Simulation summary

compound & symmetry & system & functional & remark & result & experiment \\
\hline
SrBi2O6 & #162 & - & PET-OMat-S (machine-learned potential) & - & mean lattice thermal conductivity at 300 K 4.573 W/(m K); lattice thermal conductivity across the c axis at 300 K 5.447 W/(m K); lattice thermal conductivity along the c axis at 300 K 2.825 W/(m K); mean lattice thermal conductivity at 300 K with a single isotope of each element 4.580 W/(m K) & - \\
HgTe & F-43m & - & r²SCAN & doubtful: two programs disagree under PBEsol & mean lattice thermal conductivity at 300 K 1.414 W/(m K); mean lattice thermal conductivity at 300 K with a single isotope of each element 1.417 W/(m K) & thermal conductivity 2 W/(m K) (sphalerite, 300 K) \\
Mg2CdZnO4 & #166 & - & r²SCAN & - & mean lattice thermal conductivity at 300 K 8.105 W/(m K); lattice thermal conductivity across the c axis at 300 K 9.323 W/(m K); lattice thermal conductivity along the c axis at 300 K 5.670 W/(m K); mean lattice thermal conductivity at 300 K with a single isotope of each element 8.326 W/(m K) & - \\
ZnO & - & - & PET-MAD-S 1.6+D3(BJ) (machine-learned potential) & - & mean lattice thermal conductivity at 300 K 52.90 W/(m K); lattice thermal conductivity across the c axis at 300 K 47.98 W/(m K); lattice thermal conductivity along the c axis at 300 K 62.75 W/(m K); mean lattice thermal conductivity at 300 K with a single isotope of each element 59.72 W/(m K) & thermal conductivity 60 W/(m K) (300 K), thermal conductivity 60 W/(m K) (wurtzite, in the basal plane), thermal conductivity 54 W/(m K) (single crystal, along c, 300 K) \\
KTaO3 & Pm-3m & started as P4mm & PET-OMat-S (machine-learned potential) & - & mean lattice thermal conductivity at 300 K 10.93 W/(m K); mean lattice thermal conductivity at 300 K with a single isotope of each element 10.99 W/(m K) & thermal conductivity 13.1 W/(m K) (300 K) \\
CaZnOS & P63mc & - & r²SCAN & - & mean lattice thermal conductivity at 300 K 6.951 W/(m K); lattice thermal conductivity across the c axis at 300 K 7.680 W/(m K); lattice thermal conductivity along the c axis at 300 K 5.493 W/(m K); mean lattice thermal conductivity at 300 K with a single isotope of each element 7.106 W/(m K) & - \\
BeTe & #136 & - & PET-OMat-S (machine-learned potential) & - & mean lattice thermal conductivity at 300 K 24.00 W/(m K); lattice thermal conductivity across the c axis at 300 K 18.69 W/(m K); lattice thermal conductivity along the c axis at 300 K 34.64 W/(m K); mean lattice thermal conductivity at 300 K with a single isotope of each element 28.58 W/(m K) & - \\
GaAl3N4 & #215 & at p = 5 GPa & PET-OMat-S (machine-learned potential) & - & mean lattice thermal conductivity at 300 K 122.7 W/(m K); mean lattice thermal conductivity at 300 K with a single isotope of each element 130.6 W/(m K) & - \\
CdZn4S3Se2 & #160 & - & r²SCAN & doubtful & mean lattice thermal conductivity at 300 K 6.362 W/(m K); lattice thermal conductivity along the c axis at 300 K 4.211 W/(m K); mean lattice thermal conductivity at 300 K with a single isotope of each element 6.577 W/(m K) & - \\
CdTe & - & - & PBEsol & - & mean lattice thermal conductivity at 300 K 6.438 W/(m K); mean lattice thermal conductivity at 300 K with a single isotope of each element 6.593 W/(m K) & thermal conductivity 5.85 W/(m K) (sphalerite, 300 K) \\
AgIn2AsS2 & #119 & - & r²SCAN & - & mean lattice thermal conductivity at 300 K 1.936 W/(m K); lattice thermal conductivity across the c axis at 300 K 2.472 W/(m K); mean lattice thermal conductivity at 300 K with a single isotope of each element 1.940 W/(m K) & - \\
CdSe & #160 & - & PET-MAD-S 1.6 (machine-learned potential) & - & mean lattice thermal conductivity at 300 K 6.518 W/(m K); lattice thermal conductivity across the c axis at 300 K 6.689 W/(m K); lattice thermal conductivity along the c axis at 300 K 6.178 W/(m K); mean lattice thermal conductivity at 300 K with a single isotope of each element 6.655 W/(m K) & CdSe (hexagonal, P63mc): thermal conductivity 0.09 W/(cm K); CdSe (hexagonal, point group 6mm, P63mc): thermal conductivity 6.2 W/(m K) (single crystal, in the basal plane, 293 K), thermal conductivity 6.9 W/(m K) (single crystal, along c, 293 K) \\
beta-Mg2Si & - & - & PET-OMat-S (machine-learned potential) & - & mean lattice thermal conductivity at 300 K 10.18 W/(m K); mean lattice thermal conductivity at 300 K with a single isotope of each element 10.86 W/(m K) & thermal conductivity 8.2 W/(m K) (300 K) \\
tetragonal LiBO2 & - & - & PET-MAD-S 1.6 (machine-learned potential) & - & mean lattice thermal conductivity at 300 K 31.79 W/(m K); lattice thermal conductivity across the c axis at 300 K 33.26 W/(m K); lattice thermal conductivity along the c axis at 300 K 28.85 W/(m K); mean lattice thermal conductivity at 300 K with a single isotope of each element 32.89 W/(m K) & - \\
LiYAuAl & #216 & - & r²SCAN & - & mean lattice thermal conductivity at 300 K 3.798 W/(m K); mean lattice thermal conductivity at 300 K with a single isotope of each element 3.815 W/(m K) & - \\
Be2SSe & #122 & -0.8% uniaxial deformation along [100] & PET-OMAD-S+D3(BJ) (machine-learned potential) & - & mean lattice thermal conductivity at 300 K 68.10 W/(m K); lattice thermal conductivity across the c axis at 300 K 67.63 W/(m K); lattice thermal conductivity along the c axis at 300 K 69.04 W/(m K); mean lattice thermal conductivity at 300 K with a single isotope of each element 89.49 W/(m K) & - \\
Mg3BN3 & P4/mmm & +3.6% shear strain between [110] and [001] & PET-OMAD-S (machine-learned potential) & - & mean lattice thermal conductivity at 300 K 14.65 W/(m K); lattice thermal conductivity across the c axis at 300 K 16.34 W/(m K); lattice thermal conductivity along the c axis at 300 K 11.26 W/(m K); mean lattice thermal conductivity at 300 K with a single isotope of each element 15.23 W/(m K) & - \\
marcasite FeS2 & Pnnm & -0.75% biaxial strain in the (001) plane & PET-OMat-S (machine-learned potential) & - & mean lattice thermal conductivity at 300 K 64.63 W/(m K); mean lattice thermal conductivity at 300 K with a single isotope of each element 70.30 W/(m K) & unstrained FeS2 (Pa-3): thermal conductivity 47.8 W/(m K) (single crystal, 295 K) \\
Al2AsSb & Pmn21 & at 4.5 GPa & PET-OMAD-S (machine-learned potential) & - & mean lattice thermal conductivity at 300 K 15.36 W/(m K); mean lattice thermal conductivity at 300 K with a single isotope of each element 15.50 W/(m K) & - \\
wurtzite MgSe & - & +2.4% isotropic strain within the (11-20) plane & PET-OMat-S (machine-learned potential) & - & mean lattice thermal conductivity at 300 K 18.47 W/(m K); lattice thermal conductivity across the c axis at 300 K 17.77 W/(m K); lattice thermal conductivity along the c axis at 300 K 19.87 W/(m K); mean lattice thermal conductivity at 300 K with a single isotope of each element 19.83 W/(m K) & - \\
wurtzite AlP & - & -1.6% isotropic strain within the (0001) plane & PET-OMat-S (machine-learned potential) & - & mean lattice thermal conductivity at 300 K 79.34 W/(m K); lattice thermal conductivity across the c axis at 300 K 79.95 W/(m K); lattice thermal conductivity along the c axis at 300 K 78.13 W/(m K); mean lattice thermal conductivity at 300 K with a single isotope of each element 79.34 W/(m K) & unstrained AlP (F-43m): thermal conductivity 0.9 W/(cm K), or 90 W/(m K) (300 K); unstrained AlP (zincblende, F-43m): thermal conductivity 90 W/(m K) (298 K) \\
BiCuSeO & #129 & at p = 6 GPa & PBEsol & doubtful & mean lattice thermal conductivity at 300 K 3.061 W/(m K); lattice thermal conductivity across the c axis at 300 K 3.682 W/(m K); lattice thermal conductivity along the c axis at 300 K 1.820 W/(m K); mean lattice thermal conductivity at 300 K with a single isotope of each element 3.068 W/(m K) & BiCuSeO (P4/nmm): thermal conductivity 0.9 W/(m K) (298 K, undoped, total), thermal conductivity 0.6 W/(m K) (polycrystal, 298 K, lattice part, undoped); BiCuSeO (P4/nmm) at ambient pressure: thermal conductivity 0.9 W/(m K) (298 K, lattice part) \\
CaZrN2 & R-3m & at 4.5 GPa & PET-OMat-S (machine-learned potential) & - & mean lattice thermal conductivity at 300 K 13.48 W/(m K); lattice thermal conductivity across the c axis at 300 K 15.30 W/(m K); lattice thermal conductivity along the c axis at 300 K 9.823 W/(m K); mean lattice thermal conductivity at 300 K with a single isotope of each element 13.87 W/(m K) & - \\
CaHgF4 & P4/mmm & - & r²SCAN & - & mean lattice thermal conductivity at 300 K 3.330 W/(m K); lattice thermal conductivity across the c axis at 300 K 3.506 W/(m K); lattice thermal conductivity along the c axis at 300 K 2.978 W/(m K); mean lattice thermal conductivity at 300 K with a single isotope of each element 3.334 W/(m K) & - \\
Ga3AsSb2 & #186 & - & PET-OMat-S (machine-learned potential) & - & mean lattice thermal conductivity at 300 K 12.85 W/(m K); lattice thermal conductivity across the c axis at 300 K 14.15 W/(m K); lattice thermal conductivity along the c axis at 300 K 10.26 W/(m K); mean lattice thermal conductivity at 300 K with a single isotope of each element 13.05 W/(m K) & - \\
MgZnO2 & #115 & at p = 4.5 GPa & PET-OMAD-S (machine-learned potential) & - & mean lattice thermal conductivity at 300 K 40.27 W/(m K); lattice thermal conductivity across the c axis at 300 K 44.25 W/(m K); lattice thermal conductivity along the c axis at 300 K 32.31 W/(m K); mean lattice thermal conductivity at 300 K with a single isotope of each element 44.06 W/(m K) & - \\
GaB3N4 & #215 & - & r²SCAN & - & mean lattice thermal conductivity at 300 K 85.90 W/(m K); mean lattice thermal conductivity at 300 K with a single isotope of each element 94.06 W/(m K) & - \\
GaAl2N3 & #186 & - & PET-OMat-S (machine-learned potential) & - & mean lattice thermal conductivity at 300 K 137.8 W/(m K); lattice thermal conductivity across the c axis at 300 K 161.0 W/(m K); lattice thermal conductivity along the c axis at 300 K 91.33 W/(m K); mean lattice thermal conductivity at 300 K with a single isotope of each element 144.5 W/(m K) & - \\
TiGeO4 & #65 & - & PBEsol & doubtful: two programs disagree under PBEsol & mean lattice thermal conductivity at 300 K 18.39 W/(m K); mean lattice thermal conductivity at 300 K with a single isotope of each element 18.68 W/(m K) & - \\
CdHgSe2 & #122 & - & PBEsol & doubtful: two programs disagree under PBEsol & mean lattice thermal conductivity at 300 K 1.422 W/(m K); lattice thermal conductivity across the c axis at 300 K 1.452 W/(m K); lattice thermal conductivity along the c axis at 300 K 1.361 W/(m K); mean lattice thermal conductivity at 300 K with a single isotope of each element 1.428 W/(m K) & - \\
AgIn3P2Se2 & P-4m2 & - & r²SCAN & doubtful & mean lattice thermal conductivity at 300 K 2.269 W/(m K); lattice thermal conductivity across the c axis at 300 K 2.787 W/(m K); mean lattice thermal conductivity at 300 K with a single isotope of each element 2.279 W/(m K) & - \\
Al3As2N & #36 & - & PET-OMat-S+D3(BJ) (machine-learned potential) & - & mean lattice thermal conductivity at 300 K 31.74 W/(m K); mean lattice thermal conductivity at 300 K with a single isotope of each element 31.74 W/(m K) & - \\